Computed values

compound  symmetry  theory  volume [Å³ per atom]  lab value
fcc Ir  Fm-3m  MEAM (force field)  14.2  volume 14.15 Å³/atom (diffraction)